Calculated properties

When K2TiMoO6 [P4/mmm, no. 123] is calculated with PBEsol, the DOS within ~0.2 eV of EF is 0.093 states/eV per atom.

We ran PBE on NaBe2Ge2 [P4/nmm] (remark: doubtful) and found that its DOS within ~0.2 eV of EF is 0.263 states/eV per atom.

When TiTaW6 [Pmmm, no. 47] ((001) biaxial strain, ε = +0.8%) is calculated with WC, the DOS within ~0.2 eV of EF is 0.512 states/eV per atom.

When L11 NiCu [R-3m] is calculated with r²SCAN (remark: doubtful), the DOS within ~0.2 eV of EF is 0.798 states/eV per atom.

We ran LAK on IrPtNi2Si4 [Pm, no. 6] ((100) biaxial strain, ε = +2.4%) and found that its DOS within ~0.2 eV of EF is 0.307 states/eV per atom.

We ran r²SCAN on δ1-molybdenum mononitride and found that its DOS within ~0.2 eV of EF is 0.534 states/eV per atom and its avg. Fermi velocity vF is 6.425 10⁵ m/s.

When SrCuOTe [Cmcm, no. 63] is calculated with r²SCAN, the DOS within ~0.2 eV of EF is 0.508 states/eV per atom.

We ran PBEsol on PtPdNi2 [Cm, no. 8] (FM) and found that its DOS within ~0.2 eV of EF is 1.460 states/eV per atom, its avg. Fermi velocity vF is 2.420 10⁵ m/s, its spin polarization ratio near the Fermi energy is -69.74 % and its maximum local spin moment is 0.862 μ_B.

When tetragonal WSi2 [I4/mmm] (+2.4% uniaxial strain along [110], other dimensions held) is calculated with LDA+SOC, the DOS within ~0.2 eV of EF is 0.089 states/eV per atom.

When MnRuCo2Pb2 [P-3m1, no. 164] (ε_[1-100] = +1.5%, uniaxial) is calculated with PBEsol, the DOS within ~0.2 eV of EF is 0.575 states/eV per atom, the spin polarization ratio near the Fermi energy is 20.98 % and the maximum local spin moment is 3.514 μ_B.

We ran PBE on Fe2Pt3Co3 [P4mm, no. 99] and found that its DOS within ~0.2 eV of EF is 0.770 states/eV per atom, its spin polarization ratio near the Fermi energy is -43.87 % and its maximum local spin moment is 2.917 μ_B.

We ran r²SCAN on K [Fm-3m] and found that its DOS within ~0.2 eV of EF is 0.731 states/eV per atom, its avg. Fermi velocity vF is 8.646 10⁵ m/s, its Hill shear modulus is 1.21 GPa, its E_Hill is 3.26 GPa, its C11 is 3.96 GPa and its C12 is 3.31 GPa. Experiment gives K (Im-3m) a Young's modulus of 3.52 GPa. Experiment gives K (bcc, Im-3m) a shear modulus of 1.3 GPa.

When PtNi3Ge4 [Pm, no. 6] ((100) biaxial strain, ε = +1%) is calculated with PW91, the DOS within ~0.2 eV of EF is 0.379 states/eV per atom.

When Mg2CdZnSe4 [P4/mmm, no. 123] (-2.25% biaxial strain parallel to (110), zero out-of-plane strain) is calculated with PBEsol (remark: doubtful), the DOS within ~0.2 eV of EF is 0.110 states/eV per atom.

We ran PBE+D3 on AuZn2Ga2 [Ccc2, no. 37] ((010) biaxial strain, ε = -0.5%) (remark: doubtful: the k-mesh, or the interpolation on it, may be too coarse) and found that its DOS within ~0.2 eV of EF is 0.304 states/eV per atom.

When AgBiO3 [R-3] (-2.4% biaxial strain in the (0001) plane, other dimensions held) is calculated with PBEsol (remark: doubtful), the DOS within ~0.2 eV of EF is 0.229 states/eV per atom.

When Ni4MnAg3 [I4/mmm, no. 139] is calculated with PBE, the DOS within ~0.2 eV of EF is 0.997 states/eV per atom, the spin polarization ratio near the Fermi energy is -59.61 % and the maximum local spin moment is 3.667 μ_B.

We ran PBE on vanadia [I4/mmm, no. 139] (at 4 GPa) and found that its DOS within ~0.2 eV of EF is 0.296 states/eV per atom.

We ran WC on B2 HfOs and found that its DOS within ~0.2 eV of EF is 0.143 states/eV per atom, its Drude ħω_p (rms average over x, y and z) is 4.290 eV and its bulk resistivity × MFP, directional mean is 24.09 10⁻¹⁶ Ω m².

When tetragonal BaFe2As2 [I4/mmm] (-1.2% biaxial strain in the (001) plane) is calculated with r²SCAN, the DOS within ~0.2 eV of EF is 0.673 states/eV per atom.

When VWN2 [Pmm2, no. 25] (ε_[001] = -0.8%, uniaxial) is calculated with PBE, the DOS within ~0.2 eV of EF is 0.486 states/eV per atom, the avg. Fermi velocity vF is 3.834 10⁵ m/s, the elastic strain energy is 1.176 meV per atom and the uniaxial stress σ (positive in tension) is -4.668 GPa.

When NbVNi6 [C2/m] (+2% uniaxial strain along [001], other dimensions held) is calculated with vdW-DF-C09, the DOS within ~0.2 eV of EF is 0.547 states/eV per atom, the elastic strain energy is 4.537 meV per atom and the uniaxial stress σ (positive in tension) is 6.086 GPa.

When Pb2RuSnO6 [I4/m, no. 87] is calculated with RPBE, the DOS within ~0.2 eV of EF is 0.447 states/eV per atom, the spin polarization ratio near the Fermi energy is -94.93 % and the maximum local spin moment is 1.329 μ_B.

When Ba2CoMoO6 [Fm-3m] is calculated with PBE, the DOS within ~0.2 eV of EF is 0.464 states/eV per atom, the spin polarization ratio near the Fermi energy is -99.97 % and the maximum local spin moment is 2.586 μ_B. When it is measured, the ordered moment is 2 μB (for Co, 4 K, neutron diffraction).

When BP [Fmm2] is calculated with PBE+D3(BJ), the DOS within ~0.2 eV of EF is 0.032 states/eV per atom and the ΔE relative to the ZB phase is 489.7 meV per atom.

We ran LDA on WSnSi [Cmcm, no. 63] (remark: doubtful) and found that its DOS within ~0.2 eV of EF is 0.147 states/eV per atom.

We ran r²SCAN on TiPt2NiSi4 [Pm, no. 6] and found that its DOS within ~0.2 eV of EF is 0.526 states/eV per atom.

When AgNiSbBr [R3m, no. 160] (at 4.5 GPa) is calculated with PBE, the DOS within ~0.2 eV of EF is 0.579 states/eV per atom and the avg. Fermi velocity vF is 3.791 10⁵ m/s.

We ran PW91 on Nb4C2PS [P-6m2, no. 187] ((0001) biaxial strain, ε = -2.4%) and found that its DOS within ~0.2 eV of EF is 0.418 states/eV per atom.

We ran RPBE on BaPtSn [P-6m2] and found that its DOS within ~0.2 eV of EF is 0.821 states/eV per atom and its avg. Fermi velocity vF is 4.243 10⁵ m/s.

We ran rSCAN on In2Ga [P-62m, no. 189] (remark: doubtful) and found that its DOS within ~0.2 eV of EF is 0.383 states/eV per atom.

We ran WC on Nb2AsP [Imm2, no. 44] ((001) biaxial strain, ε = -0.8%) and found that its DOS within ~0.2 eV of EF is 0.179 states/eV per atom.